Compound & Symmetry & Functional & Remark & Result & experiment \\
\hline
KPb$_{12}$MoS$_{14}$ & R$\bar{3}$, rhombohedral & r2SCAN meta-GGA & the magnetic order is undecided & maximum local moment m$_{max}$ 2.08 μB; J$_{s}$ 0.05 T; E(lowest non-FM order) − E(FM) 1 meV per magnetic atom & - \\
NaGdMg$_{2}$(BF$_{4}$)$_{8}$ & C2/m, monoclinic & r2SCAN+rVV10 & the magnetic order is undecided & maximum local moment m$_{max}$ 6.85 μB; J$_{s}$ 0.16 T; E(lowest non-FM order) − E(FM) 0.0 meV per magnetic atom & - \\
NbMo$_{2}$O$_{6}$ & P4$_{2}$/mnm, tetragonal & r2SCAN meta-GGA & - & maximum local moment m$_{max}$ 0.95 μB; J$_{s}$ 0.00 T; abs((N_↑ − N_↓)/(N_↑ + N_↓)) at E$_{F}$ 0.00 % & - \\
WFeSi & Ama2, orthorhombic & r2SCAN meta-GGA & - & maximum local moment m$_{max}$ 1.57 μB; J$_{s}$ 0.00 T; abs((N_↑ − N_↓)/(N_↑ + N_↓)) at E$_{F}$ 0.00 %; E(lowest non-FM order) − E(FM) -8 meV per magnetic atom & - \\
MgZr$_{6}$O$_{12}$ & R$\bar{3}$, rhombohedral & r2SCAN meta-GGA & - & maximum local moment m$_{max}$ 0.12 μB; J$_{s}$ 0.10 T; abs((N_↑ − N_↓)/(N_↑ + N_↓)) at E$_{F}$ 59 %; E(lowest non-FM order) − E(FM) 7 meV per magnetic atom & - \\
TiV$_{2}$Tc$_{2}$Co & P4$_{2}$/mmc, tetragonal & r2SCAN meta-GGA & - & maximum local moment m$_{max}$ 1.43 μB; J$_{s}$ 0.16 T; abs((N_↑ − N_↓)/(N_↑ + N_↓)) at E$_{F}$ 8 %; E(lowest non-FM order) − E(FM) 31 meV per magnetic atom & - \\
Fe$_{2}$Co$_{2}$NiAl$_{5}$ & P4/mmm, tetragonal & r2SCAN meta-GGA & - & maximum local moment m$_{max}$ 2.14 μB; J$_{s}$ 0.00 T; abs((N_↑ − N_↓)/(N_↑ + N_↓)) at E$_{F}$ 0.00 % & - \\
LiMg$_{7}$V$_{15}$AsO$_{32}$ & Cm, monoclinic & HSE06 hybrid DFT & the magnetic order is undecided & maximum local moment m$_{max}$ 2.03 μB; J$_{s}$ 0.14 T; E(lowest non-FM order) − E(FM) -34 meV per magnetic atom & - \\
Mn2InSbO6 & R3 & r2SCAN+U & - & maximum local moment m$_{max}$ 4.19 μB; J$_{s}$ 0.00 T; E(lowest non-FM order) − E(FM) -18 meV per magnetic atom & Mn2InSbO6 (alloy, R3): ordered moment 3.2 μB (for Mn, 2 K, neutron powder diffraction) \\
Ag2MnTeO6 & P-31c & HSE06+D3 & the magnetic order is undecided & maximum local moment m$_{max}$ 2.59 μB; J$_{s}$ 0.00 T; E(lowest non-FM order) − E(FM) -1 meV per magnetic atom & - \\
A15 niobium-germanium & Pm$\bar{3}$n, cubic & r2SCAN meta-GGA & the magnetic order is undecided & maximum local moment m$_{max}$ 0.09 μB; J$_{s}$ 0.09 T; abs((N_↑ − N_↓)/(N_↑ + N_↓)) at E$_{F}$ 9 %; E(lowest non-FM order) − E(FM) 1 meV per magnetic atom & - \\
MoIn$_{16}$Al$_{15}$Sb$_{31}$Te & Cm, monoclinic & r2SCAN+rVV10 & - & maximum local moment m$_{max}$ 2.55 μB; J$_{s}$ 0.00 T; E(lowest non-FM order) − E(FM) -3 meV per magnetic atom & - \\